When rhombohedral MgCd2Zn4Te7 (R3m, No. 160) is calculated with PET-OMat-S+D3(BJ) (machine-learned potential) (remark: without LO-TO splitting), the highest phonon wavenumber at q = 0 (without LO–TO splitting) is 284 cm^-1.

We ran SevenNet-0+D3(BJ) (machine-learned potential) on C2H6O2S (Cmcm) and found that its formation enthalpy is -0.56 eV per atom. Measurements on it find a formation enthalpy of -449.8 kJ/mol (quoted from NIST WebBook).

We ran HSE12 on tetragonal La3SnN2 (I4/mmm, No. 139) and found that its average DOS within approximately ±0.2 eV of the Fermi level is 0.306 states/eV per atom.

When C20H14N2O8 (P-1) (at 2 GPa) is calculated with SevenNet-l3i5+D3(BJ) (machine-learned potential) (remark: doubtful: it relaxed to a cell whose proportions differ from the given one's by over 8%), the V/N is 8.4 Å3/atom. In the lab, C20H14N2O8 (P-1) at ambient pressure shows a volume of 9.84 Å³/atom (296 K, diffraction).

When tetragonal MgZr2Mo (P4/mmm, No. 123) is calculated with PET-MAD-S 1.6 (machine-learned potential), the minimum optical phonon frequency ω_min at the Γ point (imaginary modes negative) is 94.79 cm^-1.

When cubic Cd6SiO8 (Fm-3m, No. 225) (at a pressure of 2 GPa) is calculated with GW (G0W0 from r2SCAN), the calculated VBM–CBM gap is 1.12 eV.

When monoclinic Sc2SnGeSb2Te8 (Pm, No. 6) is calculated with CAM-B3LYP, the calculated smallest valence-to-conduction band gap at the same k-point is 2.410 eV.

When monoclinic SrPb5Te6 (C2/m, No. 12) is calculated with HSE06, the calculated VBM–CBM gap is 1.55 eV.